Calculations on cubic HfMg7 (Fm-3m, #225) with PBE yield an E_f of 0.1 eV per atom.
With PBE, we obtain for cubic O3SnSr a lowest optical-branch frequency at the BZ center (negative for an imaginary mode) of 54.70 cm^-1, a mean clamped-ion dielectric constant of 4.423, a long-wavelength refractive index n_∞ averaged over polarisation directions of 2.103 and a refractive index difference n_e − n_o of 0.000.
With PBE, we obtain for cubic BrTl (F-43m, #216) a hole effective mass m_h* harmonically averaged over directions of 1.468 m₀. In the lab, BrTl (cubic, Pm-3m) shows a hole mass of 0.7 m_e (polaron).
With PBEsol, we obtain for a sheet of GeSb2Se2Te2 (remark: doubtful) an EA of 4.5 eV.
Calculations on cotunnite-type CaH2 (Pnma) (+4.5% shear strain between [001] and [100]) with PBE0@PBE yield a calculated minimum direct band gap of 5.644 eV.
With PBE0, we obtain for monoclinic N4Si2Zr (Pm, #6) (+1% axial strain in the [100] direction) a calculated minimum direct band gap of 4.183 eV.
Calculations on L12 GaPt3 (Pm-3m, #221) with PBEsol yield a volume of 15 Å^3/atom. In the lab, GaPt3 (P4/mbm) shows a volume of 14.76 Å³/atom (diffraction).
With HSE06, we obtain for tetragonal CoLiO2 (P4/mmm, #123) a largest single-site spin moment (m_max) of 3.171 Bohr magnetons.